Crystal & Space group & System & experiment & Method & Remark & Result \\
\hline
Pt2S2SeTe & P2/m & neutral S-on-Se antisite, 24-atom cell & - & r2SCAN+rVV10 & - & electronic density of states near the Fermi level (within about 0.4 eV) 0.186 states/eV per atom \\
Ti₂As & #62 & - & - & DFT-LDA & - & electronic density of states near the Fermi level (within about 0.4 eV) 0.860 states/eV per atom \\
η2-AlCu & - & Ga_Cu defect (site 2 of 3), Ga doping level: 6.67% & - & HSE & - & electronic density of states near the Fermi level (within about 0.4 eV) 0.190 states/eV per atom \\
C14 Laves phase KAg₂ & - & La_K defect, substitution level 1/12 & - & WC & - & electronic density of states near the Fermi level (within about 0.4 eV) 0.341 states/eV per atom \\
Y₅Ir₂ & #2 & Ru_Ir defect, substitution level 1/8 & - & GGA-PBEsol & - & electronic density of states near the Fermi level (within about 0.4 eV) 0.975 states/eV per atom \\
Pt₄ZnCd₂Al & #42 & - & - & r²SCAN & - & electronic density of states near the Fermi level (within about 0.4 eV) 0.235 states/eV per atom; enthalpy of mixing ΔH_mix from the I4/mmm end members Pt₄Zn₃Al and Pt₄Cd₃Al 50.99 meV/atom \\
Nb₃S₄ & #176 & N_S defect (6-fold site), substitution level 1/16 & - & HSE12s & - & electronic density of states near the Fermi level (within about 0.4 eV) 0.322 states/eV per atom \\
Nb₃In & #223 & Cr_Nb defect, substitution level 1/24 & - & r²SCAN & - & electronic density of states near the Fermi level (within about 0.4 eV) 1.109 states/eV per atom; electron spin polarization in an energy window around EF -3.18 %; largest atomic spin magnetic moment 3.193 Bohr magnetons \\
CaMgY2 & P4mm & neutral Y-on-Mg antisite, 32-atom cell & - & HISS & - & electronic density of states near the Fermi level (within about 0.4 eV) 1.069 states/eV per atom \\
MgV2Ga4 & I4/mmm & neutral Mg vacancy, 28-atom cell & - & r2SCAN+SOC & - & electronic density of states near the Fermi level (within about 0.4 eV) 0.503 states/eV per atom \\
MoIr3 & P63/mmc & Ta substituting for Mo, 1 in 6 & - & HISS & - & electronic density of states near the Fermi level (within about 0.4 eV) 0.427 states/eV per atom \\
Sc3In5 & Cmmm & neutral In vacancy (site 1 of 3), 32-atom cell & - & r²SCAN & - & electronic density of states near the Fermi level (within about 0.4 eV) 0.600 states/eV per atom \\
Si₆C₅Ge & #6 & - & - & r2SCAN-L & - & electronic density of states near the Fermi level (within about 0.4 eV) 0.083 states/eV per atom \\
Hf2Zn3Al3 & Pmmm & - & - & GGA-PBEsol & - & electronic density of states near the Fermi level (within about 0.4 eV) 0.278 states/eV per atom \\
Mn₂FeCoN₄ & #82 & Cd_Co defect, substitution level 1/4 & - & r2SCAN-L & - & electronic density of states near the Fermi level (within about 0.4 eV) 0.704 states/eV per atom \\
TaFeGe & #186 & - & - & GGA-PBEsol & - & electronic density of states near the Fermi level (within about 0.4 eV) 0.729 states/eV per atom; electron spin polarization in an energy window around EF -36.77 %; largest atomic spin magnetic moment 0.835 Bohr magnetons \\
La₄SnAsS₂ & #10 & P_As defect, substitution level 1/4 & - & HISS & - & electronic density of states near the Fermi level (within about 0.4 eV) 0.243 states/eV per atom \\
Y₂Cr₃Al & #166 & - & - & r²SCAN & - & electronic density of states near the Fermi level (within about 0.4 eV) 1.255 states/eV per atom \\
Rh2NiGa3 & P4/mmm & - & - & OFR2 & - & electronic density of states near the Fermi level (within about 0.4 eV) 0.459 states/eV per atom \\
Zr₂Si & #140 & Ni_Zr defect, substitution level 1/16 & - & GGA-PBEsol & - & electronic density of states near the Fermi level (within about 0.4 eV) 0.685 states/eV per atom \\
Ti2RuZn & P4/mmm & neutral Ti-on-Ru antisite, 32-atom cell & - & HSE & - & electronic density of states near the Fermi level (within about 0.4 eV) 0.478 states/eV per atom \\
Hf₃Si₂ & #127 & - & - & r²SCAN & - & electronic density of states near the Fermi level (within about 0.4 eV) 0.614 states/eV per atom \\
Cs₂OsCl₆ & #225 & - & - & r²SCAN & - & electronic density of states near the Fermi level (within about 0.4 eV) 0.443 states/eV per atom; electron spin polarization in an energy window around EF -99.96 %; largest atomic spin magnetic moment 1.528 Bohr magnetons \\
Pt5InGe & P4/mmm & Cu substituting for Pt (12-fold site), 1 in 20 & - & r2SCAN+SOC & - & electronic density of states near the Fermi level (within about 0.4 eV) 0.365 states/eV per atom \\
CaIr4Zn8 & I4/mmm & Au substituting for Ir, 25% Au & - & DFT-LDA & - & electronic density of states near the Fermi level (within about 0.4 eV) 0.382 states/eV per atom \\
A-site-ordered perovskite SrFe₄Cu₃O₁₂ & - & Mn_Cu defect, substitution level 1/6 & - & GGA-PBEsol & - & electronic density of states near the Fermi level (within about 0.4 eV) 0.565 states/eV per atom; electron spin polarization in an energy window around EF -22.92 %; total magnetic moment per cell 20.29 Bohr magnetons \\
L12 FePd₃ & #221 & - & ordered moment 2.73 μB (ordered AuCu3 type, for Fe) & DFT-LDA & - & electronic density of states near the Fermi level (within about 0.4 eV) 1.081 states/eV per atom; electron spin polarization in an energy window around EF -51.52 %; largest atomic spin magnetic moment 3.223 Bohr magnetons; magnetocrystalline anisotropy energy E_MCA (positive favors an easy axis) 0.000 meV/atom; Ku 0.000 MJ/m³; orbital magnetic moment of the most magnetic element 0.078 Bohr magnetons \\
TiP-type MoC & - & In_Mo defect (site 1 of 2), substitution level 1/16 & - & r²SCAN & - & electronic density of states near the Fermi level (within about 0.4 eV) 0.420 states/eV per atom \\
Nb₂V₃Rh & #194 & Ta_Nb defect, substitution level 1/12 & - & optB88-vdW & - & electronic density of states near the Fermi level (within about 0.4 eV) 1.129 states/eV per atom \\
TaPd₆Bi & #123 & neutral Pd_Bi defect, 32 atoms per supercell & - & vdW-DF3-opt1 & - & electronic density of states near the Fermi level (within about 0.4 eV) 0.477 states/eV per atom \\
EuRu₂P₂ & #139 & - & - & BEEF-vdW & - & electronic density of states near the Fermi level (within about 0.4 eV) 1.051 states/eV per atom; electron spin polarization in an energy window around EF 68.58 %; largest atomic spin magnetic moment 6.516 Bohr magnetons \\
InBi & P-6m2 & - & - & r²SCAN & doubtful: the cells may differ in a second way, such as a distortion that only some of them made, so their differences needn't come from the stated change & electronic density of states near the Fermi level (within about 0.4 eV) 0.509 states/eV per atom \\